First-principles data

According to WC, Mn2CoAl (F-43m, No. 216) (+0.5% axial strain in the [001] direction) has a maximum site-projected spin moment of 3.342 μB.

According to r2SCAN+SOC, Mn3Si (P4/mmm) (remark: doubtful: the cells may be in different spin or electronic states, so their differences needn't come from the stated change) has a maximum site-projected spin moment of 2.445 μB. Experiment gives Mn3Si (D0_3, Fm-3m) an ordered moment of 0.19 μB (for Mn, 4.2 K, B/D sites).

According to PBEsol+SOC, Sr2MnSnO6 (I4/m, No. 87) ((001) plane strained biaxially by -2.4%) has a maximum site-projected spin moment of 2.648 μB and a largest absolute orbital contribution to an atom's magnetic moment of 0.027 μB.

According to HSE, GdScO3 (Pnma) (+1% uniaxial strain along [100]) has a maximum site-projected spin moment of 6.931 μB, a strain energy Es of 0.966 meV per atom and an axial stress under uniaxial loading (tensile positive) of 2.481 GPa.

At the HSE level, VGeO4 (I-4) (-1% uniaxial strain along [001]) shows a maximum site-projected spin moment of 0.798 μB.

According to HSE06+D3(BJ), VSe2 (R3m) (at 4 GPa) has a maximum site-projected spin moment of 1.115 μB.

According to HSE, iron tetrafluoride (FeF4) (Cmmm, No. 65) (remark: not the ground state; doubtful: the result may have an error that comes from the set-up or the analysis) has a maximum site-projected spin moment of 3.392 μB.

According to r2SCAN+rVV10, CdCrF6 (R-3) (on the lattice of ZnCrF6) has a maximum site-projected spin moment of 1.710 μB.

According to HSE, Fe2Sb2O7 (C2/m, No. 12) (remark: not the ground state) has a maximum site-projected spin moment of 3.704 μB.

At the PBEsol+SOC level, Li3RhO4 (Cmmm, No. 65) ((010) plane strained biaxially by -2%) shows a maximum site-projected spin moment of 0.910 μB and a largest absolute orbital contribution to an atom's magnetic moment of 0.021 μB.

At the HISS level, La2FeAlO6 (I4/m, No. 87) ((001) plane strained biaxially by +3%) (remark: not the ground state) shows a maximum site-projected spin moment of 4.188 μB, a strain energy Es of 20.46 meV per atom and an avg. in-plane stress (+ = tension) of 9.070 GPa.

At the PBEsol+U level, InMnGaF6 (P312, No. 149) ((0001) plane strained biaxially by +3%) shows a maximum site-projected spin moment of 4.691 μB.

According to HSE, CuNiO2 (C2/m, No. 12) (remark: doubtful: it relaxed to a cell whose proportions differ from the given one's by over 8%) has a maximum site-projected spin moment of 0.936 μB.

According to r²SCAN, cesium hexafluoroosmate(V) (CsOsF6) (R-3m, No. 166) (shear strain of +1.2% between the [1-100] and [11-20] directions) has a maximum site-projected spin moment of 1.675 μB, a strain energy Es of 0.083 meV per atom and a τ of 0.120 GPa.

According to PBEsol+SOC, Cu2CrAlO4 (C2/m, No. 12) has a maximum site-projected spin moment of 2.639 μB and a largest absolute orbital contribution to an atom's magnetic moment of 0.027 μB.

According to GGA-PBEsol, Cd2MnO3 (P63mc, No. 186) (remark: not the ground state; doubtful: two programs disagree under PBEsol) has a maximum site-projected spin moment of 3.882 μB.

At the HSE level, PrSF (P4/nmm, No. 129) shows a maximum site-projected spin moment of 1.947 μB.

At the r²SCAN level, FrOsF6 (R-3m, No. 166) ((10-10) plane strained biaxially by +2%) shows a maximum site-projected spin moment of 1.677 μB, a strain energy Es of 1.364 meV per atom and an avg. in-plane stress (+ = tension) of 0.549 GPa.

At the PBEsol+SOC level, Cs3CuF6 (P-1) (at 6 GPa) shows a maximum site-projected spin moment of 1.075 μB and a largest absolute orbital contribution to an atom's magnetic moment of 0.092 μB.

At the HSE level, In2MnZnF6 (Fm-3m, No. 225) ((110) plane strained biaxially by +2%) shows a maximum site-projected spin moment of 4.489 μB, a strain energy Es of 3.600 meV per atom and an avg. in-plane stress (+ = tension) of 1.896 GPa.

According to GGA-PBEsol, TiV2MoO6 (R3) (+1.2% biaxial strain in the (11-20) plane) has a maximum site-projected spin moment of 1.272 μB, a strain energy Es of 2.379 meV per atom and an avg. in-plane stress (+ = tension) of 3.378 GPa.

At the HISS level, NaTbO2 (I41/amd, No. 141) shows a maximum site-projected spin moment of 5.903 μB.

According to r²SCAN, BaInFeF6 (P3m1, No. 156) has a maximum site-projected spin moment of 4.143 μB.

According to TASK, Ba2CrSbO6 (Fm-3m, No. 225) (+1.5% biaxial strain parallel to (111), zero out-of-plane strain) has a maximum site-projected spin moment of 2.873 μB.

At the PBEsol+SOC level, wolframite nickel(II) tungstate ((100) plane strained biaxially by +3%) (remark: not the ground state) shows a maximum site-projected spin moment of 1.551 μB and a largest absolute orbital contribution to an atom's magnetic moment of 0.167 μB. Measurements on NiWO4 (P2/c) find an ordered moment of 2.25 μB (for Ni, by neutron diffraction, on a single crystal).

According to GGA-PBEsol, TaIrCoAl (R3m, No. 160) has a maximum site-projected spin moment of 1.287 μB.

At the HSE level, TmBi2O4I (P4/mmm, No. 123) shows a maximum site-projected spin moment of 1.976 μB.

According to WC, Rb4RuO4 (C2/m) has a maximum site-projected spin moment of 1.253 μB.

At the r²SCAN level, FrCoF6 (R-3, No. 148) (in the unit cell of FrRhF6) shows a maximum site-projected spin moment of 1.474 μB.

According to mBEEF, EuFCl (P4/nmm, No. 129) has a maximum site-projected spin moment of 6.768 μB.

According to LDA, ZrVBr6 (P-31m, No. 162) (pressure: 1.5 GPa) has a maximum site-projected spin moment of 2.196 μB.

According to HSE, Sr2ScRuO6 (Fm-3m, No. 225) (in the unit cell of Ba2ScRuO6) has a maximum site-projected spin moment of 1.861 μB. In experiments on unstrained Sr2ScRuO6 (P21/c), the ordered moment is 1.97 μB (for Ru, 3 K, neutron powder diffraction).